Simulation summary

Measurements on PdSb (P63/mmc) find a volume of 20.10 Å³/atom (diffraction). With PET-OMAD-S (machine-learned potential), we obtain for sudburyite (PdSb) (P63/mmc) an average volume per atom of 20.2 Å3/atom.
As measured, GaLiO2 (Pna21) has a volume of 10.75 Å³/atom (diffraction). With MACE-MPA-0+D3(BJ) (machine-learned potential), we obtain for beta-GaLiO₂ an average volume per atom of 10.9 Å3/atom.